* sinoite (disilicon dinitride oxide): DFT-LDA computed minimum direct band gap 5.117 eV
* Si3H, sheet, with F for the outermost H: HSE computed minimum direct band gap 2.170 eV
* 2H-tungsten ditelluride (P63/mmc), ultrathin sheet, 3 layers thick: GGA-PBE computed minimum direct band gap 0.937 eV
* alpha-alumina (0001), 8.7 Å thin film: HSE06@PBE computed minimum direct band gap 6.576 eV [observed: bulk Al2O3 (α (sapphire), R-3c): band gap = 8.8 eV]
* Si (C2/m), (110) surface, 13.9 Å film, hydrogen-capped: HSE06@PBE computed minimum direct band gap 2.002 eV [observed: bulk Si (diamond, Fd-3m): smallest direct gap = 3.3 eV (300 K)]
* Sc2Te3 (scandium(III) telluride) (R-3m), ultrathin sheet, 3 layers thick: HSE computed minimum direct band gap 1.828 eV
* K4ZnP2 (R-3m), (11-20) surface, 8.5 Å film: LAK computed minimum direct band gap 0.515 eV
* MgCdTe2 (R3m), (11-20) surface, 4.6 Å film: r²SCAN computed minimum direct band gap 2.857 eV
* zinc-blende gallium bismuthide (110) (F-43m), 9.0 Å thin film: GGA-PBEsol (remark: doubtful: the gap is so narrow that the bands may be crossed or inverted) computed minimum direct band gap 0.246 eV
* ordered WS1.5Se0.5 (Cm), ultrathin sheet, 1L: HSE computed minimum direct band gap 2.424 eV
* tetragonal AgI (P4/nmm), sheet, 1 layer: HSE computed minimum direct band gap 3.123 eV [observed: bulk AgI (wurtzite, P63mc): band gap = 2.8 eV (300 K)]
* Bi1 S3 Sb1 (Cm), ultrathin sheet, 1L: r²SCAN computed minimum direct band gap 1.628 eV
* ordered Ga0.5Al0.5Sb (11-20) (P3m1), 8.7 Å thin film: HSE06@PBE computed minimum direct band gap 1.788 eV
* MgZn2O3 (Imm2), (010) surface, 9.7 Å film: HSE06@PBE computed minimum direct band gap 3.526 eV [observed: MgZn2O3 (alloy, P63mc): band gap = 3.99 eV (film, optical transmission)]
* hexagonal lithium phosphide (11-20), 10.6 Å thin film: r²SCAN computed minimum direct band gap 1.302 eV
* bulk Janus 3R-MoSSe, ultrathin sheet, 2 layers thick: DFT-LDA computed minimum direct band gap 1.164 eV
* orthorhombic germanium selenide: HSE06@PBE computed minimum direct band gap 1.420 eV [observed: smallest direct gap = 1.15 eV (single crystal, room-temperature absorption)]
* BAs (boron arsenide) (P-6m2), ultrathin sheet, 1L: vdW-DF2 computed minimum direct band gap 0.991 eV [observed: bulk BAs (zinc blende, F-43m): smallest direct gap = 4.12 eV (300 K, spectroscopic ellipsometry)]
* NaBiF4 (sodium bismuth fluoride) (R-3m), (11-20) surface, 4.1 Å thin film: GGA-PBEsol computed minimum direct band gap 4.377 eV
* gamma-stannous fluoride (P41212): r²SCAN computed minimum direct band gap 4.177 eV
* rhombohedral aluminum carbide (10-11), 14.4 Å thin film: GGA-PBE computed minimum direct band gap 1.559 eV
* massicot (lead(II) oxide): HSE06@PBE computed minimum direct band gap 3.188 eV [observed: PbO (P4/nmm): smallest direct gap = 2.84 eV (300 K, optical absorption)]
* ordered Ga0.2Al0.8As0.8Sb0.2 (11-20) (R3m), 6.2 Å thin film: GGA-PBE computed minimum direct band gap 0.219 eV
* wurtzite cadmium telluride (10-10), 4.0 Å thin film: PW91 computed minimum direct band gap 1.866 eV [observed: CdTe (wurtzite, P63mc): band gap = 1.53 eV (nanostructure, micro-photoluminescence)]
* InP (indium phosphide), (110) surface, 10.4 Å thin film: HSE06@PBE computed minimum direct band gap 1.815 eV [observed: bulk InP (sphalerite, F-43m): band gap = 1.35 eV (at Γ)]
* O4 Sn3 Zn1 (I4mm), ultrathin sheet, 3 layers thick: r2SCAN+D3(BJ)-ATM computed minimum direct band gap 1.876 eV
* ordered In0.5Al0.5P0.5As0.5 (11-20) (R3m), 10.3 Å thin film: HSE06@PBE computed minimum direct band gap 1.730 eV
* In6 S1 Se4 Te1 (Cm), ultrathin sheet, 1L: PBE+D3(BJ) computed minimum direct band gap 1.381 eV
* F1 P1 Pb1 Zn1 (P4/nmm): HSE06@PBE computed minimum direct band gap 0.911 eV
* ZrGeO4 (I41/a), (001) surface, 5.3 Å film: PBE0@PBE computed minimum direct band gap 6.601 eV
* NaCl (sodium chloride), (110) surface, 12.1 Å thin film: MS2 computed minimum direct band gap 4.880 eV [observed: bulk NaCl (Fm-3m): band gap = 9.0 eV (approximate, optical absorption)]
* HfNI (hafnium nitride iodide) (R-3m), ultrathin sheet, 1L: r²SCAN computed minimum direct band gap 2.550 eV